First-principles data

compound & symmetry & case & lab value & functional & remark & result \\
\hline
B2 ruthenium monoaluminide & Pm-3m & -0.75% (111) biaxial strain & unstrained RuAl (Pm-3m): resistivity 14.3 μΩ cm (polycrystal, 300 K, van der Pauw) & PBEsol & - & phonon resistivity ρ$_{ph}$ perpendicular to c at T = 300 K 6.476 μΩ-cm; ρ$_{ph}$(300 K) along c 6.633 μΩ-cm; electron-phonon mass enhancement parameter λ 0.364; mean free path of electrons at 300 K 9.017 nm \\
B$_2$AsSb & P-4m2 & - & - & PBE & - & ΔH$_f$ 0.24 eV per atom \\
InScBiN$_3$ & I4mm & - & - & r2SCAN & doubtful & average volume per atom 14.1 Å³ per atom \\
fluorite-type In$_2$Au & - & - & - & revPBE & - & density of states within about 0.2 eV of the Fermi energy 0.354 states/eV per atom; average electron speed at the Fermi level 11.83 10⁵ m/s \\
elemental silver & - & -1.5% (001) biaxial strain & unstrained Ag (Fm-3m): resistivity 1.61 μΩ cm (bulk) & r2SCAN & - & electron-phonon resistivity at 300 K 1.7 μΩ-cm \\
TiSiC2 & P-4m2 & - & - & PBE & - & minimum optical phonon frequency ω$_{min}$ at the Γ point (imaginary modes negative) 265.7 1/cm \\
cadmium(II) telluride & - & - & band gap 1.5 eV (zinc blende) & PBEsol & - & calculated band-gap energy 0.63 eV \\
Sn$_2$CuNi & P-3m1 & - & - & PBE & - & density of states within about 0.2 eV of the Fermi energy 0.407 states/eV per atom; average electron speed at the Fermi level 8.375 10⁵ m/s \\
Janus SnSSe & - & - & - & PBE+D3(BJ) & - & C$_{33}$ 31.62 GPa; C$_{44}$ 11.21 GPa; Poisson's ratio (Voigt–Reuss–Hill average) 0.249 \\
CdAg$_2$Mg & Fm-3m & - & - & PET-OMAD-S (machine-learned potential) & without LO-TO splitting & highest-frequency Γ mode without LO–TO splitting 216 1/cm \\
potassium tantalum oxide & Pm-3m & +1.5% (001) biaxial strain & unstrained KTaO3 (Pm-3m): volume 12.69 Å³/atom (298 K, diffraction) & PBEsol & - & average volume per atom 13.0 Å³ per atom \\
ruthenium oxide & P4$_2$/mnm & uniaxial [110] strain of +0.75% & - & PBE & - & density of states within about 0.2 eV of the Fermi energy 0.568 states/eV per atom; E(ε) − E(0) 0.811 meV/atom; applied uniaxial stress (σ > 0 for tension) 3.045 GPa \\